r²SCAN+rVV10 gives orthorhombic N2NbTa (Amm2, orthorhombic) a near-Fermi-level density of states (DOS, window half-width ≈ 0.4 eV) of 0.179 states/eV per atom and a ΔE_mix vs. P63/mmc NbN and P63/mmc TaN of -6.349 meV/atom. DFT (PBEsol) predicts that hexagonal Co3Mo2Ni (P-6m2, hexagonal) (remark: doubtful) has a total magnetic moment per atom of 0.3 μ_B/atom. r²SCAN+D3(BJ) gives rhombohedral As2S2Se (R-3m, rhombohedral) a formation energy of -0.1 eV atom⁻¹. DFT (r2SCAN) gives rhombohedral As2H3K3Na3Sb (R3, rhombohedral) an electron band mass of 0.26 m_0. DFT (LDA) gives monoclinic NiRu3 (C2/m, monoclinic) a near-Fermi-level density of states (DOS, window half-width ≈ 0.2 eV) of 1.191 states/eV per atom and a Fermi velocity averaged over the Fermi surface of 3.872 10⁵ m/s. mTASK gives triclinic As2CuMn2O8 (P-1, triclinic) (fixed CuZn2As2O8 cell) a maximum site-projected spin moment of 4.662 μB. DFT (r2SCAN) predicts that Mg2HgGe (Fm-3m) has a volume of 20 Å³ per atom. PET-MAD-S 1.6 (machine-learned potential) predicts that monoclinic CdPb2Se6Sn3 (C2/m, monoclinic) (fixed Pb2CdSn3S6 cell) has a wavenumber of the lowest-lying optical phonon at the Brillouin zone centre (negative if imaginary) of 35.20 cm^-1. DFT (PBEsol) gives orthorhombic LiNa5Po2Te (Imm2, orthorhombic) an electron band mass of 0.16 m_0. DFT (PBEsol) gives orthorhombic GeHfPdSi (Pmn21, orthorhombic) a bulk modulus K of 136 GPa. DFT (r2SCAN) predicts that MgCd5Te6 (R3) has a static dielectric constant κ of 10. Measurements on CdSe0.25S0.75 (alloy, P63mc) find a refractive index of 2.32 (film, transmission). DFT (PBEsol) gives Cd4S3Se (Cm) (remark: doubtful) a mean electronic dielectric constant ε_∞ of 6.641 and a directionally averaged long-wavelength refractive index of 2.577. DFT (r2SCAN) predicts that YCo2SiP (I4mm) has a near-Fermi-level density of states (DOS, window half-width ≈ 0.2 eV) of 0.419 states/eV per atom, an electron spin polarization in an energy window around E_F of 16.31 % and a maximum site-projected spin moment of 0.730 μB. As measured, BaBiO3 (breathing-distorted perovskite, C2/m) has a highest zone-centre phonon of 565 cm⁻¹ (Raman scattering). DFT (r2SCAN) predicts that BaBiO3 (R3) (remark: without LO-TO splitting) has a maximum zone-center phonon frequency (no LO-TO splitting) of 556 cm^-1. DFT (r2SCAN) predicts that orthorhombic AgBi2In2Ni (F222, orthorhombic) has a length of lattice vector a of 5.664 Å, a b lattice parameter of 9.775 Å, a c-axis length of 9.818 Å, a density of 9.949 g/cc, an average nearest-neighbor distance ⟨d_NN⟩ of 2.912 Å and a mean bond length at the Bi site for 15-fold coordination of 3.386 Å. HSE12s gives tetragonal Cd5Ni4Pd2Zn (I4/mmm, tetragonal) (1.5 GPa) a theoretical band gap of 0.0 eV.